Calculated properties

- BaSrMg5Cd5 in Pmmm: GGA-PBEsol atomic volume 25.7 Å3/atom
- Sn6TeSe in Pmm2, +1.6% biaxial strain in the (010) plane: GGA-PBEsol atomic volume 28.5 Å3/atom
- NiSn4 in P3_121: GGA-PBEsol atomic volume 22.3 Å3/atom
- Zr5VC6 in C2/m, biaxially strained by -0.75% in the (001) plane: GGA-PBEsol atomic volume 11.9 Å3/atom
- NaCaLuF6 in P3: r²SCAN atomic volume 11.8 Å3/atom
- MnFeZrGe2 in I-4m2, at 1.5 GPa: SevenNet-l3i5 (machine-learned potential) atomic volume 15.1 Å3/atom
- C4H3RuO4P in Cc: rVV10 atomic volume 14.4 Å3/atom
- Ta2Co6B in Fm-3m, ISPIN = 1: LDA atomic volume 10.7 Å3/atom
- Sr2Ca2PBiO in I4mm: r²SCAN atomic volume 26.4 Å3/atom
- TiRuBr6 in P-31m: r²SCAN+rVV10 atomic volume 27.1 Å3/atom
- CoNiAuAgSn4 in Cm: r²SCAN atomic volume 19.5 Å3/atom
- 6R-tantalum diselenide, biaxially strained by +1% in the (0001) plane: rVV10 atomic volume 23.0 Å3/atom [expt.: unstrained TaSe2 (P63/mmc): volume = 21.75 Å³/atom (diffraction)]
- BaAl4 in I4/mmm, biaxially strained by +1.5% in the (001) plane: vdW-DF-C09 atomic volume 23.7 Å3/atom
- ordered Sn0.75Ge0.25Se in R3m: r²SCAN atomic volume 27.1 Å3/atom
- Sr6In2O in Fm-3m: HSE12s atomic volume 34.2 Å3/atom
- C14H16Cu2N8S4 in P-1, at p = 1.5 GPa: HSE06+D3(BJ) atomic volume 9.9 Å3/atom [expt.: C14H16Cu2N8S4 (P-1) at ambient pressure: volume = 11.05 Å³/atom (100 K, diffraction)]
- K2HgSiTe4 in I-42m: PBE0 atomic volume 33.8 Å3/atom
- ordered MoSe0.25Te1.75 in P3m1, biaxially strained by -1.2% in the (0001) plane: LDA atomic volume 22.7 Å3/atom
- ZnPbTi4N2 in P-6m2: LDA atomic volume 13.5 Å3/atom
- NbCu2Al in Fm-3m: GGA-PBEsol atomic volume 13.8 Å3/atom
- Rb2KAs in P6_3/mmc, biaxially strained by +1% in the (0001) plane: r²SCAN atomic volume 41.4 Å3/atom
- Bi2RuTiO6 in C2/m, at p = 12 GPa: r²SCAN atomic volume 11.8 Å3/atom
- Sn4Ge2S3Te3 in P2/m: GGA-PBEsol atomic volume 26.0 Å3/atom
- Ba2IrPtS6 in Fm-3m: GGA-PBEsol atomic volume 21.5 Å3/atom
- LuInCl6 in C2/m: rev-vdW-DF2 atomic volume 27.5 Å3/atom
- ZnHg4S2Se3 in I-4m2: SevenNet-l3i5 (machine-learned potential) atomic volume 27.7 Å3/atom
- FeCoNi2 in Pmmm: GGA-PBEsol atomic volume 10.6 Å3/atom
- Be3ZnTe3S in R3m, ordered Cm structure with 50% unlike-atom pairs: GGA-PBEsol atomic volume 21.3 Å3/atom
- CsPrCdSe3 in Cmcm: GGA-PBEsol atomic volume 31.9 Å3/atom [expt.: volume = 32.43 Å³/atom (153 K, diffraction)]
- CsCr5Se8 in C2/m, at p = 2 GPa: PET-OMat-S (machine-learned potential) atomic volume 21.7 Å3/atom
- TiNi7 in P-6m2: GGA-PBEsol atomic volume 10.8 Å3/atom
- Ag2CdSiS3Te in Cm: GGA-PBEsol atomic volume 23.4 Å3/atom